* Sr2AuSb in Fm-3m, neutral Au vacancy, 32-atom cell: TASK maximum spin magnetic moment on a single atom 0.012 Bohr magnetons
* orthorhombic copper metagermanate: r2SCAN-L (remark: not the ground state) maximum spin magnetic moment on a single atom 0.658 Bohr magnetons
* IrNi3Cu2 in P-3m1: DFT-PBEsol (remark: doubtful) maximum spin magnetic moment on a single atom 0.358 Bohr magnetons
* VTlF2, (11-20) film, about 10 Å thick (on the ordered crystal's own axes), with Ga for the outermost Tl: DFT-HSE06 maximum spin magnetic moment on a single atom 2.421 Bohr magnetons
* double perovskite Ca2MnWO6: BEEF-vdW (remark: not the ground state) maximum spin magnetic moment on a single atom 4.394 Bohr magnetons; vs experimental value: ordered moment = 4.91 μB (for Mn, 1.9 K, neutron powder diffraction)
* NaFeGe2O6 in C2/c, (001) surface, 5.3 Å film: WC (remark: not the ground state) maximum spin magnetic moment on a single atom 3.957 Bohr magnetons
* YTiSi2O7 in C2: optB86b-vdW+U maximum spin magnetic moment on a single atom 0.924 Bohr magnetons
* MnAt2 in C2/m: mBEEF maximum spin magnetic moment on a single atom 4.496 Bohr magnetons
* Y2Sc5AlN8 in C2/m, substitutional carbon impurity at the nitrogen site (next to 4 Sc and 2 Y), 1 in 16: DFT-r2SCAN (remark: doubtful) maximum spin magnetic moment on a single atom 0.541 Bohr magnetons
* MnRhCl6 in C2: DFT-r2SCAN maximum spin magnetic moment on a single atom 3.852 Bohr magnetons
* AgGeAsO5 in C2/c, neutral arsenic vacancy, 32-atom cell: DFT-r2SCAN maximum spin magnetic moment on a single atom 0.511 Bohr magnetons
* CaMnF6(100) surface in C2/m, 11.7 Å film: DFT-PBEsol maximum spin magnetic moment on a single atom 2.476 Bohr magnetons
* MgNi4O8 in R-3m: WC (remark: doubtful: the moment doesn't fit the electron count, so bands are partly filled on this k-mesh) maximum spin magnetic moment on a single atom 1.525 Bohr magnetons
* Cu2MnGeSe4 in Pmn21: r2SCAN+rVV10 maximum spin magnetic moment on a single atom 4.374 Bohr magnetons
* InNiO3 in Pnma, (001) surface, 10.2 Å film: DFT-HSE06 maximum spin magnetic moment on a single atom 1.022 Bohr magnetons
* BaOsO3 in Pm-3m, neutral barium vacancy, 35-atom cell: HISS maximum spin magnetic moment on a single atom 1.357 Bohr magnetons